DFT results

Cr₂Nb (I4₁/amd, no. 141)
functional: PET-OMat-S (machine-learned potential)
V/N: 14.0 Å³/atom
experimental value: Cr2Nb (Fd-3m): volume 14.13 Å³/atom (diffraction)

Al₄PtPd (P4/mmm, no. 123)
functional: SCAN+rVV10
V/N: 16.7 Å³/atom

CaY3 (P-6m2)
functional: DFT (PBEsol)
V/N: 33.0 Å³/atom

In₂PAs (P3m1, no. 156), ε_biax = +1.2% in the (0001) plane
functional: SevenNet-0 (machine-learned potential)
V/N: 28.3 Å³/atom

Al₈PtNi₃ (Pm3̄m, no. 221)
functional: HSE06 hybrid DFT
V/N: 15.5 Å³/atom

InScSe₃ (P2₁/m, no. 11)
functional: r2SCAN meta-GGA
V/N: 28.0 Å³/atom

Ti₄ScHf₃Sb₄ (I4mm, no. 107)
functional: MACE-MPA-0 (machine-learned potential)
V/N: 20.1 Å³/atom

HfSi (Fm3̄m, no. 225)
functional: DFT (PBEsol)
V/N: 18.6 Å³/atom
experimental value: HfSi (Pnma): volume 16.97 Å³/atom (diffraction)